First-principles data

GeS2 (Fdd2), Ti substituting for Ge (site 1 of 2), 1 in 12
functional: HSE06
calculated widest band gap in the vicinity of the Fermi level: 2.553 eV
calculated occupied-unoccupied gap: 2.553 eV
expt.: undoped GeS2 (amorphous, glass): optical gap 3.2 eV (approximate)

TiCoAl2 (P4/mmm)
functional: AM05
electronic DOS in a window of about ±0.4 eV centered on the Fermi energy: 0.771 states/eV per atom

hafnium zirconium germanide (HfZrGe₂) (Pmc2₁), point defect Pb_Ge (next to 2 Ge, 4 Hf and 3 Zr), 1 of 16 replaced
functional: r²SCAN+SOC
electronic DOS in a window of about ±0.4 eV centered on the Fermi energy: 0.287 states/eV per atom

Ba2ThAg2Se5 (C2/m), (010) surface, 4.3 Å film
functional: PET-OMat-S (machine-learned potential)
E_surf: 0.40 J/m²

Y2ScRh3, (010) film, about 14 Å thick ({110} on the underlying cubic axes), with Pt for the outermost Rh
functional: PBEsol
work function Φ: 3.36 eV

copper indium hafnium oxide (CuInHfO₄) (Pmc2₁), point defect Ti_Hf, 1 of 4 replaced
functional: PBEsol
electronic DOS in a window of about ±0.4 eV centered on the Fermi energy: 0.188 states/eV per atom
spin polarization near the Fermi level: -8.87 %
net spin magnetic moment per cell: 0.293 μB
max. atomic spin moment ms: 0.108 μB

Sb2SeTe2 (P-1), sheet, 1 layer
functional: PBEsol+D3(BJ)
calculated direct band gap: 0.822 eV
expt.: bulk Sb2SeTe2 (alloy, R-3m): band gap 0.42 eV (98 K, FTIR)

Mo-Co-Ag compound Mo₆CoAg (Pm-3), point defect Pt_Ag, 1 of 4 replaced
functional: r2SCAN
remark: doubtful
ΔE_sub: -2.26 eV

indium gallium aluminum arsenide (In₃GaAl₂As₆) (Cm)
functional: r2SCAN
calculated widest band gap in the vicinity of the Fermi level: 0.848 eV
calculated occupied-unoccupied gap: 0.848 eV

Ge₃Te₄ (R-3m), point defect Pb_Ge (site 1 of 2), 1 of 12 replaced
functional: rVV10
electronic DOS in a window of about ±0.4 eV centered on the Fermi energy: 0.642 states/eV per atom

MnP-type palladium monosilicide, (110) slab, film 8.7 angstroms in thickness
functional: PET-OMat-S (machine-learned potential)
E_surf: 1.16 J/m²

Ag₃AsS₄ (silver thioarsenate) (Pmn2₁)
functional: BLYP+D3
calculated direct band gap: 0.585 eV

RbSbTe₂ (R-3m), point defect Fᵢ⁰, calculated in a cell of 28 atoms
functional: PBEsol
calculated widest band gap in the vicinity of the Fermi level: 0.643 eV
calculated occupied-unoccupied gap: 0.000 eV

titanium niobium selenide (TiNbSe) (P4/nmm), point defect P_Se, 1 of 8 replaced
functional: r²SCAN+D3(BJ)-ATM
electronic DOS in a window of about ±0.4 eV centered on the Fermi energy: 0.611 states/eV per atom

lutetium copper oxide (LuCuO₃) (Pnma), (100) slab, film 12.2 angstroms in thickness
functional: r²SCAN+D3(BJ)-ATM
E_surf: 1.38 J/m²

Mg2RhGa (P63/mmc), Al substituting for Ga, 1 in 8
functional: LDA
electronic DOS in a window of about ±0.4 eV centered on the Fermi energy: 0.517 states/eV per atom

Pd-Cu-Al compound Pd₆CuAl₂ (Fmmm), (100) slab, film 8.0 angstroms in thickness
functional: BLYP
remark: doubtful: it includes the strain energy of another functional's geometry
E_surf: 1.01 J/m²

LiSeAsS (Cm)
functional: PBEsol
unit-cell parameter a: 5.330 Å
b lattice parameter: 5.295 Å
cell length c: 5.561 Å

ramsdellite titanium dioxide
functional: HSE06
remark: doubtful: it includes the strain energy of another functional's geometry
formation energy per atom: -3.20 eV atom⁻¹
expt.: TiO2 (phase not stated): formation enthalpy -944.7 kJ/mol, or -3.264 eV/atom (298 K)

Ir-Pt-Cu compound Ir₃PtCu₄ (C2/m), point defect Ag_Ir (next to 8 Cu, 2 Ir and 2 Pt), x_Ag = 8.33%
functional: r2SCAN
unit-cell parameter a: 7.426 Å
b lattice parameter: 7.515 Å
cell length c: 5.293 Å
mean distance between the dopant and its 12 nearest neighbours: 2.698 Å
relative variation of the volume per atom: 0.631 %

AgBS₂ (C2/c)
functional: LAK
remark: doubtful: it includes the strain energy of another functional's geometry
formation energy per atom: -0.41 eV atom⁻¹

Ta-Nb-Mo compound TaNb₃Mo₄ (Pmmm)
functional: r2SCAN
electronic DOS in a window of about ±0.4 eV centered on the Fermi energy: 0.694 states/eV per atom

hafnium platinum silicide (HfPtSi) (Pnma), point defect Bi_Si, 1 of 8 replaced
functional: PET-OMat-S (machine-learned potential)
ΔE_sub: 3.21 eV

V-Mo-Cr compound V₂MoCr (P4/mmm), (110) slab, film 4.2 angstroms in thickness
functional: PBEsol
work function Φ: 4.67 eV